With rev-vdW-DF2, we obtain for Pd2Se3S [No. 4] a density of states within about 0.4 eV of the Fermi level of 0.261 states/eV per atom.

With GFN1-xTB (tight binding), we obtain for zincblende gallium(III) arsenide (-2.4% equibiaxial strain in (001)) a volume of 23.5 Å³/atom. In experiments on unstrained GaAs (F-43m), the volume is 22.59 Å³/atom (diffraction).

With LDA, we obtain for Ti2PN [No. 123] (under 12 GPa pressure) a density of states within about 0.2 eV of the Fermi level of 0.528 states/eV per atom and a mean Fermi velocity of 5.459 10⁵ m/s.

With HSE06@PBE, we obtain for high quartz (silicon dioxide) (+1.5% equibiaxial strain in (10-10)) a calculated band gap of 7.34 eV. When unstrained SiO2 (phase not stated) is measured, the band gap is 9.0 eV (300 K).

Calculations on AgO4I [No. 121] (-2% equibiaxial strain in (001)) with vdW-DF (remark: without LO-TO splitting) yield a top optical phonon of 650 cm-1.

With PBE, we obtain for TaN [P63/mmc] a density of states within about 0.2 eV of the Fermi level of 0.162 states/eV per atom and a mean Fermi velocity of 4.274 10⁵ m/s.

With HSE06@PBE, we obtain for Si2CO6 [No. 21] a calculated band gap of 7.83 eV.

Calculations on Ni2GeSi [No. 4] (+0.5% equibiaxial strain in (001)) with PBEsol yield a calculated band gap of 0.00 eV.

With PBEsol, we obtain for wurtzite magnesium telluride [No. 186] a lattice constant a of 4.562 Å, a lattice constant c of 7.414 Å, a density of 3.775 g/cm³, a mean distance to the nearest neighbour of 2.788 Å, a shortest distance from Te to its first shell of neighbours of 2.788 Å and a longest distance from Te to its first shell of neighbours of 2.794 Å. In experiments on it, a = 4.53, c = 7.38 Å (wurtzite) and the density is 3.86 g/cm³ (wurtzite, calculated (X-ray) density).

Calculations on CaZrNi2Pb [No. 65] (under 2 GPa pressure) with PBEsol yield a lattice constant a of 9.935 Å, a lattice constant b of 10.48 Å, a lattice constant c of 3.479 Å, a density of 8.357 g/cm³, a mean distance to the nearest neighbour of 2.660 Å and a mean distance from the Ni site to its 9 nearest neighbours of 2.753 Å.

With PBE, we obtain for a sheet of nickel diiodide (NiI2) (remark: not the ground state) a largest spin moment on one atom of 1.248 μB.

Calculations on zincblende cadmium(II) sulfide (+1.5% equibiaxial strain in (111)) with Stillinger-Weber (force field) yield an energy relative to the unstrained cell of 4.706 meV/atom and a mean in-plane stress, positive in tension of 1.980 GPa.

With LDA, we obtain for Pb2ZrTiO6 [P4/mmm] (started as P4/mmm) (remark: doubtful: it includes the strain energy of another functional's geometry) an energy of formation of -2.66 eV/atom.

With PBEsol, we obtain for tetragonal lead titanium oxide [No. 99] (+2% equibiaxial strain in (001)) a static permittivity of 278.2. In experiments on unstrained PbTiO3 (perovskite, P4mm), the static permittivity is 200 (approximate value).

With PBEsol, we obtain for PdNiSi2 [No. 31] (+1% strain applied along the [001] axis) a lattice constant a of 3.366 Å, a lattice constant b of 5.364 Å, a lattice constant c of 5.883 Å, a density of 6.919 g/cm³, a mean distance to the nearest neighbour of 2.335 Å and a shortest distance from Pd to its first shell of neighbours of 2.332 Å.

With PBE+U, we obtain for CsCo2F7 [No. 65] a volume of 17.3 Å³/atom.